Calculated properties

Task: estimate the PBE0 result for BaIn2O4 (P21/c) (on the r2SCAN structure).
Answer: calculated E_g^dir 3.40 eV
Measurements on BaIn2O4 (P21/c) find a band gap of 2.8 eV (monoclinic, powder, diffuse reflectance).